- HfSnS2Se2 in P-3m1, Ga(Sn) defect, on 1 of 4 sublattice sites: BEEF-vdW calculated widest gap near the Fermi level 0.554 eV, calculated gap between filled and empty levels 0.000 eV
- TlCu2BiCl6 in R-3: r²SCAN calculated widest gap near the Fermi level 2.197 eV, calculated gap between filled and empty levels 2.197 eV
- ScAl5N6 in P3m1, Si substituting for Al (site 1 of 5), 1 in 20: HSE calculated widest gap near the Fermi level 2.797 eV, calculated gap between filled and empty levels 0.901 eV, net spin moment of the cell 1 μB, largest spin moment on one atom 0.087 μB
- AgMnO2 in C2/m, neutral V(O) defect, 36-site supercell: PBE0-1/3 (remark: not the ground state) calculated widest gap near the Fermi level 2.120 eV, calculated gap between filled and empty levels 2.120 eV, net spin moment of the cell 36 μB, largest spin moment on one atom 3.986 μB; vs lab value: undoped AgMnO2 (C2/m): band gap = 1.43 eV (powder, indirect optical transition)
- BaW2O6 in C2/m, K substituting for Ba, 1 in 4: r²SCAN calculated widest gap near the Fermi level 1.721 eV, calculated gap between filled and empty levels 0.000 eV
- LuVO4 in C2/c, Sb substituting for V, 1 in 4: RS-DDH calculated widest gap near the Fermi level 4.944 eV, calculated gap between filled and empty levels 4.944 eV; vs lab value: undoped LuVO4 (I41/amd): band gap = 3.8 eV (single crystal)
- rhombohedral β-CuCNS, Se(N) defect, on 1 of 13 sublattice sites: GGA-PBEsol calculated widest gap near the Fermi level 1.186 eV; vs lab value: undoped CuCNS (beta, hexagonal (rhombohedral), R3m): band gap = 3.6 eV (powder, UV-visible absorption)
- LaAlTa2O8 in Cm, F(O) defect (site 4 of 8), 12.5% F-doped: r²SCAN calculated widest gap near the Fermi level 3.737 eV, calculated gap between filled and empty levels 0.000 eV
- Cd5B3O9Cl in Cm, neutral O vacancy (site 3 of 5), 36-atom cell: HSE calculated widest gap near the Fermi level 2.512 eV, calculated gap between filled and empty levels 2.512 eV
- Mg3Nb6O11 in P-3m1: r2SCANh calculated widest gap near the Fermi level 1.154 eV, calculated gap between filled and empty levels 1.154 eV
- ordered Ge0.125Si0.875 in C2/m: vdW-DF3-opt2 (remark: doubtful) calculated widest gap near the Fermi level 0.394 eV, calculated gap between filled and empty levels 0.394 eV
- ordered Na0.8Li0.2I in R-3m: DD-r2SCANH calculated widest gap near the Fermi level 6.012 eV, calculated gap between filled and empty levels 6.012 eV
- InAlB2N4 in Pm: r²SCAN calculated widest gap near the Fermi level 2.619 eV, calculated gap between filled and empty levels 2.619 eV
- SrLaCuTe3 in P-1: RS-DDH calculated widest gap near the Fermi level 1.196 eV, calculated gap between filled and empty levels 1.196 eV
- RbNaPtF6 in P312, neutral Ar(i) defect, 27-site supercell: HSE calculated widest gap near the Fermi level 5.017 eV, calculated gap between filled and empty levels 5.017 eV
- chalcopyrite ZnGeP2 in I-42d: Hartree-Fock calculated widest gap near the Fermi level 7.360 eV, calculated gap between filled and empty levels 7.360 eV; vs lab value: band gap = 2.05 eV (experimental pseudodirect gap quoted from Landolt-Börnstein)
- Pb4SnS4Se in C2/m, neutral O(i) defect, 30-site supercell: HISS (remark: doubtful: the cells may differ in a second way, such as a distortion that only some of them made, so their differences needn't come from the stated change) calculated widest gap near the Fermi level 0.755 eV, calculated gap between filled and empty levels 0.755 eV
- CaGeO3 wollastonite in P-1, In substituting for Ca (site 3 of 3), 1 in 6: DFT-LDA calculated widest gap near the Fermi level 2.395 eV, calculated gap between filled and empty levels 0.000 eV
- ordered PtS1.5Se0.5, Sb(S) defect (site 3 of 3) in a sheet, on 1 of 18 sublattice sites: MS-PBEl calculated widest gap near the Fermi level 1.506 eV, calculated gap between filled and empty levels 0.000 eV
- α-cristobalite GeO2 in P41212: MS1 calculated widest gap near the Fermi level 3.970 eV, calculated gap between filled and empty levels 3.970 eV; vs lab value: GeO2 (rutile, P42/mnm): band gap = 4.68 eV
- Zr2TiSe6 in P-3m1, vanadium on the Zr site, on 1 of 8 sublattice sites: B3LYP (remark: doubtful: the k-mesh, or the interpolation on it, may be too coarse) calculated widest gap near the Fermi level 0.515 eV, calculated gap between filled and empty levels 0.515 eV
- InAl2Sb3 in Cc, Zn(In) defect, on 1 of 6 sublattice sites: GGA-PBEsol calculated widest gap near the Fermi level 0.912 eV, calculated gap between filled and empty levels 0.000 eV
- K2TlGaF6 in R-3, Se(F) defect, on 1 of 18 sublattice sites: r2SCAN+rVV10 calculated widest gap near the Fermi level 3.164 eV, calculated gap between filled and empty levels 0.514 eV
- tetragonal PbTiO3 in P4mm, Au substituting for Ti, 1 in 8: HSE calculated widest gap near the Fermi level 1.319 eV, calculated gap between filled and empty levels 1.319 eV, net spin moment of the cell 1 μB, largest spin moment on one atom 0.697 μB